DFT results

According to PET-OMat-S (machine-learned potential), In5GaAl2P6Sb2 (Fmm2) has an average volume per atom of 26.3 A^3/atom.
According to MACE-MPA-0 (machine-learned potential), a freestanding sheet of ZrSeTe (#156) (1 layer) (remark: doubtful: it includes the strain energy of another functional's geometry) has an enthalpy of formation of -1.13 eV per atom.
At the DFT-PBE level, Ni3Pb2S2 (#166) shows an average volume per atom of 18.4 A^3/atom. In the lab, it shows a volume of 17.51 Å³/atom (diffraction).
According to PBE+D3(BJ), a sheet of 2H-CdI2 (P-3m1) (1 layer) has a directionally averaged hole effective mass (harmonic mean) of 0.725 m_0.
According to PBE+D3, Sb4S3Te3 (Cm) has an electron effective mass of 0.26 m_0.
According to DFT-PBEsol, a film, in (0001) orientation, of CaMg2Sb2 (about 8 Å thick, with Cd for the outermost Mg) has an average distance from each atom to its closest neighbor of 2.844 Å, a thickness excluding van der Waals radii of 4.869 Å and a distance from a substituted site to the nearest host atom in the film of 2.736 Å.
At the optB88-vdW level, a freestanding sheet of ordered SnS1.75Se0.25 (#6) (1 layer) (remark: doubtful: it includes the strain energy of another functional's geometry) shows an enthalpy of formation of -0.43 eV per atom.
According to DFT-PBE, LiNi2Sn (110) (#225) (6.4 Å film) has an average distance from each atom to its closest neighbor of 2.484 Å, a slab thickness d between the centres of the outermost atoms of 4.622 Å and a shortest interatomic contact of 2.317 Å.
According to hybrid DFT (HSE06), a neutral Se vacancy (next to 1 Al and 3 Co) in LiAlCo4Se8 (F-43m) (28-atom cell) has a computed largest gap near E_F of 0.887 eV and a computed energy gap between occupied and unoccupied states of 0.887 eV.
At the DFT (r2SCAN) level, a neutral Zr-on-Ta antisite in ZrTaC2 (R-3m) (28-atom cell) shows a mean outward relaxation of the nearest neighbours around the defect of 0.052 Å and a maximum host-atom displacement Δr_max of 0.053 Å.
According to DFT-PBE, Co6Pd (100) (#12) (8.4 Å film) has an E_vac − E_F of 4.65 eV.
At the DFT-PBE level, the (11-20) surface of ScGaN2 (P3m1) (5.1 Å film) shows a surface energy γ of 1.41 J m⁻².